| Formula | Space group | Case | Theory | Remark | Result | measured |
|---|---|---|---|---|---|---|
| ordered Hg0.5Cd0.5O | No. 51 | - | HSE06 | - | calculated electronic band gap 0.00 eV | - |
| calcium iron arsenide CaFe15As32 | No. 12 | - | r²SCAN | - | ΔEf -0.10 eV atom⁻¹ | - |
| yttrium nitride Y5N4 | No. 4 | - | r²SCAN | - | magnetic moment 0.00 Bohr magnetons per atom | - |
| YMn3AlB | Amm2 | - | r²SCAN | - | mass density 5.33 g/cm³; decomposition energy (negative if stable) 44 meV per atom; cohesion energy 4.24 eV atom⁻¹; electronic DOS g(EF) 0.22 per eV per atom | - |
| Be13Si2P6 | No. 217 | - | r²SCAN | - | average volume per atom 12.9 Å3/atom | - |
| aluminum tungsten oxide AlWO5 | No. 2 | - | r²SCAN+rVV10 | - | calculated electronic band gap 2.79 eV | - |
| aluminum ruthenium oxide AlRuO4 | No. 113 | - | r²SCAN | - | energy by which the lowest altermagnetic ordering is favored over its best non-AM competitor -2.3 meV per magnetic atom | - |
| barium lanthanum manganese nitride BaLa2Mn3N6 | No. 5 | - | r²SCAN | - | average volume per atom 15.3 Å3/atom | - |
| YbCd7Al4As4S8 | No. 160 | - | HSE06 | - | calculated electronic band gap 1.39 eV | - |
| iron titanium oxide Fe3TiO6 | No. 1 | - | r²SCAN+U | - | average volume per atom 10.4 Å3/atom | - |
| Ca3Fe2(SeO3)6 | No. 167 | - | r²SCAN+U | - | magnetic moment 0.00 Bohr magnetons per atom | - |
| copper platinum scandium oxide CuPt2ScO6 | No. 3 | - | r²SCAN | - | mass density 8.78 g/cm³; decomposition energy (negative if stable) 57 meV per atom; cohesion energy 5.07 eV atom⁻¹ | - |
| lithium strontium chloride LiSrCl3 | No. 63 | - | r²SCAN0 | the crystal is unstable | width of the stable potential window against lithium 4.12 V | - |
| MgMo2O7 | P21/c | - | r²SCAN+rVV10 | - | G 17 GPa; modulus of elasticity 39 GPa | - |
| yttrium indium tungsten nitride YInW2N6 | No. 61 | - | r²SCAN | - | calculated electronic band gap 2.44 eV | - |
| W3Al | Pm-3n | (310) surface | r²SCAN | - | E_surf 3.30 J/m^2 | - |
| NaLaFeTcO6 | P21/m | - | r²SCAN+U | - | average volume per atom 11.8 Å3/atom | - |
| Ni4GeAs | Pnma | (001) surface, no spin | r²SCAN | - | E_vac − EF 4.86 eV | - |
| LiMgZnCoMn2O8 | No. 31 | - | r²SCAN+U | - | largest site-resolved magnetic moment 2.61 μB; magnetization 0.00 T; magnetic energy difference ΔE = E_other − EFM (lowest-energy other order) -2 meV per magnetic atom | - |
| calcium manganese aluminum oxide CaMnAl2O6 | No. 15 | - | r²SCAN+U | - | average volume per atom 10.9 Å3/atom | - |
| LiCo2O4 | C2/c | double counting: following, bands: pbesol, kelvin: 600 | PBEsol+DMFT at 600 K, paramagnetic | probably too wide | paramagnetic DFT+DMFT gap 0.4 eV | - |
| lithium zinc scandium sulfide LiZn2ScS4 | No. 156 | - | HSE06 | - | calculated electronic band gap 2.51 eV | - |
| tungsten silicide WSi3 | No. 57 | - | r²SCAN | - | magnetic moment 0.00 Bohr magnetons per atom | - |
| manganese disulphide | No. 227 | - | r²SCAN+rVV10 | - | G 33 GPa; modulus of elasticity 81 GPa | - |
| CrZrSe3F | No. 12 | - | r²SCAN+rVV10 | - | average volume per atom 21.1 Å3/atom | - |
| zinc beryllium sulfide ZnBeS2 | No. 160 | - | r²SCAN | - | mass density 3.39 g/cm³; decomposition energy (negative if stable) 51 meV per atom; cohesion energy 3.85 eV atom⁻¹ | - |
| Mn5Si3N8 | P-4 | - | r²SCAN | - | average volume per atom 10.7 Å3/atom | - |
| gold sulfide Au4S | No. 2 | - | r²SCAN+rVV10 | - | ΔEf 0.00 eV atom⁻¹ | - |
| lanthanum cobalt titanium sulfide La2CoTiS5 | No. 99 | - | r²SCAN+rVV10 | - | average volume per atom 21.8 Å3/atom | - |
| SrTiInSi2 | P21/m | - | r²SCAN | - | ΔEf -0.56 eV atom⁻¹ | - |
| NiAs-type magnesium monosulfide | - | - | diffusion Monte Carlo on cohesion (with LDA's fixed nodes, against r²SCAN) | - | DMC correction to the cohesive energy -0.08 eV atom⁻¹ | - |
| diboron trioxide-II | - | - | r²SCAN+rVV10 | - | average volume per atom 7.4 Å3/atom | B2O3 (P3121): volume 9.05 Å³/atom (diffraction) |